Computed values

* Na6O(SO4)2 (space group Fm-3m, no. 225): GGA-PBEsol average volume per atom 13.3 Å³ per atom
* Nb11RuSi24 (space group C222, no. 21): GGA-PBEsol average volume per atom 14.2 Å³ per atom
* Mn4(As3O6)(OH)5 (space group P-1, no. 2): r²SCAN+U+rVV10 average volume per atom 12.0 Å³ per atom
* Mn4GeSi3 (space group R3): r²SCAN average volume per atom 12.2 Å³ per atom
* Sc2Te3 (space group R-3m): r²SCANh average volume per atom 31.1 Å³ per atom [experimental value: Sc2Te3 (Fddd): volume 29.41 Å³/atom (298 K, diffraction)]
* MgNi26Pd2In8Ga3N8 (space group Pm): r²SCAN average volume per atom 11.8 Å³ per atom
* Ti3Al7 (space group C2/m, no. 12): r²SCAN average volume per atom 15.7 Å³ per atom
* RbKSi4O9 (space group P-1): r²SCAN average volume per atom 17.8 Å³ per atom